DFT results

CHGNet 0.3.0 (machine-learned potential) predicts that CuMnAs (space group #129) (-2% (001) biaxial strain) (remark: not the ground state) has a cell volume per atom of 14 Å³ per atom. r²SCAN+D3(BJ)-ATM gives Zr2SSeTe2 (space group #156) (uniaxial strain ε = -1% along [11-20]) a cell volume per atom of 28 Å³ per atom. vdW-DF-C09 predicts that CaLaIn4 (space group #44) has a cell volume per atom of 27 Å³ per atom. PET-OMAD-S (machine-learned potential) predicts that Y3TiB8 (space group #191) has a cell volume per atom of 11 Å³ per atom. r²SCAN+D3(BJ) gives BeZnI2Br2 (space group #5) a cell volume per atom of 33 Å³ per atom. MS-PBEl gives YPtAuAg (space group #119) a cell volume per atom of 19 Å³ per atom. PET-OMAD-S (machine-learned potential) gives Hf2AlSiGe (space group Cm) a cell volume per atom of 17 Å³ per atom. PBEsol gives LaRhAs (space group #109) (-1.5% (001) biaxial strain) a cell volume per atom of 21 Å³ per atom. Measurements on unstrained LaRhAs (I41md) find a volume of 21.84 Å³/atom (diffraction).